Pb7Bi4Se13 (space group C2/m) was studied in PBE, where its E_form equals -0.48 eV atom⁻¹. Within revPBE, LuCo3B2 (space group P6/mmm) is found to have an E_form of -0.49 eV atom⁻¹. monoclinic Tl2Te3 (space group No. 9) was studied in vdW-DF-cx, where its E_form equals -0.12 eV atom⁻¹. As measured, Tl2Te3 (C2/c) has a formation enthalpy of -90.2 kJ/mol (at 298 K, by electromotive force measurements). orthorhombic Li4GeS4 (space group No. 62) was studied in vdW-DF2, where its E_form equals -1.23 eV atom⁻¹. Within r2SCAN+rVV10, gamma′-Ni3Al is found to have an E_form of -0.42 eV atom⁻¹. As measured, it has a formation enthalpy of -36.6 kcal/mol (L1_2). Within BEEF-vdW, alpha-Co2SiO4 is found to have an E_form of -1.57 eV atom⁻¹. As measured, it has a formation enthalpy of -1411 kJ/mol (orthorhombic). Within vdW-DF-cx, B2 YAg is found to have an E_form of -0.36 eV atom⁻¹. In the lab, it shows a formation enthalpy of -0.278 eV/atom. Within r2SCAN, cubic La2O3 (space group No. 206) is found to have an E_form of -3.68 eV atom⁻¹. In the lab, La2O3 (A-type (hexagonal), P-3m1) shows a formation enthalpy of -1793 kJ/mol (298.15 K, combustion calorimetry). CsCl-type ScRu was studied in revTPSS, where its E_form equals -0.48 eV atom⁻¹. Experimentally, it has a formation enthalpy of -89 kJ/mol (give or take 0.023, by direct synthesis calorimetry). Bi2Ge3O9 (space group P63/m) was studied in r2SCAN+D4, where its E_form equals -1.69 eV atom⁻¹. Within B3LYP, Y3Al5O12 garnet is found to have an E_form of -3.65 eV atom⁻¹. Experimentally, Y3Al5O12 (Ia-3d) has a formation enthalpy of -7177 kJ/mol (298 K, calorimetry). MnP-type IrSi (space group Pnma) was studied in SCAN, where its E_form equals -0.77 eV atom⁻¹. Experiment gives it a formation enthalpy of -133.89 kJ/mol. Within r2SCAN+D3, L12 LiAl3 is found to have an E_form of -0.09 eV atom⁻¹. monoclinic LaVO4 (space group No. 14) was studied in r2SCAN+rVV10, where its E_form equals -3.32 eV atom⁻¹. hexagonal CuH (space group No. 186) was studied in rev-vdW-DF2, where its E_form equals 0.14 eV atom⁻¹. As measured, it has a formation enthalpy of 5.1 kcal/mol (298 K). rhombohedral Bi2MnTe4 (space group No. 166) was studied in BEEF-vdW, where its E_form equals -0.23 eV atom⁻¹.